First-principles data

compound  symmetry  case  lab value  theory  remark  result
RuNi$_{3}$Al$_{4}$  No. 123  (110) facet, 8.3 Å film  -  r2SCAN  -  surface energy σ 1.87 J/m2
Ta$_{2}$AlC MAX phase  No. 194  -  -  rMS-RPBEl  -  mean density of states in a window of roughly ±0.4 eV centred on E$_{F}$ 0.305 states/eV per atom
TiN3Cl3  P-1  O substituting for Cl (site 3 of 3), 8.33% O  -  HSE06+D3  doubtful  calculated largest spacing between adjacent energy levels near the Fermi level 2.408 eV
YScGa2O6  P-3  -  -  MACE-MPA-0 (machine-learned potential)  -  transverse acoustic velocity v$_{T}$ in polycrystalline form 3.896 km/s; Debye characteristic temperature from elastic data 566.1 K
Ni3Ti-type TiPt$_{3}$  -  gold substituting for platinum (Au$_{Pt}$) (site 1 of 2), 1 in 24  -  r²SCAN+D3(BJ)  -  mean density of states in a window of roughly ±0.4 eV centred on E$_{F}$ 0.527 states/eV per atom
Mg$_{7}$ZnO$_{8}$  No. 8  neutral magnesium monovacancy (V$_{Mg}$) (site 6 of 7), 32-atom cell  -  r2SCAN  -  M$_{tot}$ per cell 2 Bohr magnetons; maximum atom-resolved spin moment 0.524 Bohr magnetons
Cd$_{3}$S$_{2}$Te  No. 44  (010) facet, 12.8 Å film  -  SevenNet-l3i5 (machine-learned potential)  -  surface energy σ 0.33 J/m2
Ge$_{2}$Bi$_{2}$S$_{2}$Te$_{3}$  No. 160  neutral tellurium monovacancy (V$_{Te}$) (next to 3 Ge), 36-atom cell  -  vdW-DF2  -  calculated largest spacing between adjacent energy levels near the Fermi level 0.286 eV; calculated HOMO-LUMO gap 0.045 eV
KMoPO$_{5}$Cl  No. 129  -  KMoPO5Cl (C2/m): ordered moment 0.54 μB (for Mo, 1.5 K, neutron powder diffraction)  PBEsol  doubtful: the result may have an error that comes from the set-up or the analysis  maximum atom-resolved spin moment 0.463 Bohr magnetons
La3Rh2In3  P-62m  (10-10) surface, 19.8 Å film  -  vdW-DF-cx  doubtful: it includes the strain energy of another functional's geometry  surface energy σ 1.32 J/m2
Nb$_{2}$VSe$_{4}$  No. 12  (010) facet, 6.9 Å film  -  r2SCAN  not the ground state  work function 4.70 eV
GdNi$_{3}$PdIn  No. 160  -  -  r2SCAN  doubtful: the cell and its end members may not have kept one structure  energy relative to the composition-weighted average of GdNi$_{4}$In and GdPd$_{4}$In in their F$\bar{4}$3m forms 7.189 meV per atom
Al5P4As  Cm  (010) surface, 3.9 Å film  -  HISS  -  electron affinity (EA) 3.46 eV
InSnBr3  R3c  Mn substituting for In, 1 in 6  -  HSE06  doubtful: it includes the strain energy of another functional's geometry  substitution energy E$_{sub}$ 0.71 eV
Mg$_{2}$C  No. 225  manganese substituting for magnesium (Mn$_{Mg}$), 1 in 32  -  r2SCAN  -  a-axis lattice constant 5.416 Å; average distance from the dopant site to its 4 nearest neighbors 2.332 Å; relative variation of the volume per atom -0.339 %
WRhPtNi  I-4m2  neutral Ni-on-W antisite, 32-atom cell, from the pure elements  -  PET-OMat-S (machine-learned potential)  -  defect formation enthalpy ΔH$_{f}$ 0.77 eV
CsSmS2  R-3m  (11-20) surface, 4.2 Å film  -  r2SCAN  -  net spin moment 1.25 μB per atom
Mg$_{2}$TiGeN$_{4}$  No. 31  -  -  PET-OMat-S+D3(BJ) (machine-learned potential)  -  formation enthalpy -1.02 eV per atom
half-Heusler HoPdBi  -  neutral palladium monovacancy (V$_{Pd}$), 24-atom cell  -  PBEsol  -  mean density of states in a window of roughly ±0.4 eV centred on E$_{F}$ 1.982 states/eV per atom; spin polarisation near the Fermi level -80.14 %; M$_{tot}$ per cell 29.75 Bohr magnetons; maximum atom-resolved spin moment 3.632 Bohr magnetons
CdInGaO$_{4}$  No. 8  fluorine substituting for oxygen (F$_{O}$) (next to 2 Cd, 1 Ga and 1 In), 1 in 16  -  r2SCAN  -  a-axis lattice constant 10.97 Å; unit cell dimension b 6.197 Å; c lattice constant 6.389 Å; average distance from the dopant site to its 4 nearest neighbors 2.332 Å; relative variation of the volume per atom 1.903 %
YAgSe$_{2}$  No. 164  (11$\bar{2}$0) facet, 8.0 Å film  -  HSE06  -  calculated E$_{g}$ (direct) 2.656 eV
Pt2Al3  P-3m1  Pb substituting for Al (11-fold site), 1 in 27  -  HSE06  doubtful: it includes the strain energy of another functional's geometry  substitution energy E$_{sub}$ 2.43 eV
Sc$_{2}$IrPt  No. 65  neutral iridium monovacancy (V$_{Ir}$), 32-atom cell  -  r2SCAN  -  average outward displacement of the defect's nearest neighbors -0.036 Å; largest host-atom relaxation distance 0.037 Å
MoCuAl$_{10}$  No. 2  neutral aluminum monovacancy (V$_{Al}$) (next to 9 Al and 3 Cu), 36-atom cell, from the pure elements  -  LDA  doubtful: it includes the strain energy of another functional's geometry  defect formation enthalpy ΔH$_{f}$ 0.39 eV
PdBiSe  P213  Pt substituting for Pd, 1 in 8  -  r2SCAN  -  mean density of states in a window of roughly ±0.4 eV centred on E$_{F}$ 0.394 states/eV per atom
Ti$_{6}$CN$_{2}$O$_{3}$  No. 12  (100) facet, 6.4 Å film  -  r2SCAN  -  surface energy σ 1.49 J/m2
SrMg$_{5}$Se$_{6}$  No. 12  -  -  evGW0@r²SCAN  -  calculated energy gap 3.66 eV
MnO  No. 189  -  -  LDA  -  net spin moment 2.09 μB per atom
Cd$_{2}$HgSSe$_{2}$  No. 156  -  -  PET-OMat-S (machine-learned potential)  -  bulk modulus B 45 GPa
zinc-blende CdS  No. 216  palladium substituting for cadmium (Pd$_{Cd}$), 1 in 16  -  r²SCAN+rVV10  -  substitution energy E$_{sub}$ 2.66 eV
Sc4RhCu2Ga  R-3m  -  -  BLYP  doubtful: it includes the strain energy of another functional's geometry  formation enthalpy -0.60 eV per atom
LaYRu2Pb2Si2  P-1  -  -  vdW-DF-cx  -  mean density of states in a window of roughly ±0.4 eV centred on E$_{F}$ 0.427 states/eV per atom